DFT results

| Compound | Symmetry | Case | Functional | Remark | Result | experimental value |
|---|---|---|---|---|---|---|
| BaCdPF | P4/nmm | (001) biaxial strain, ε∥ = +4.5%, ε⊥ = 0 | LDA | without LO-TO splitting | top optical phonon 270 cm⁻¹ | - |
| ordered ZnS0.5Se0.5 | P3m1 | - | PBE+D3(BJ) | - | calculated band gap 1.54 eV | - |
| silicon carbide | P3m1 | - | GFN1-xTB (tight binding) | doubtful: it relaxed to a cell whose proportions differ from the given one's by over 8% | volume 11.8 Å³ per atom | SiC (R3m): volume 10.33 Å³/atom (diffraction) |
| Fe5Ni2 | C2/m | - | EAM (force field) | - | volume 11.1 Å³ per atom | - |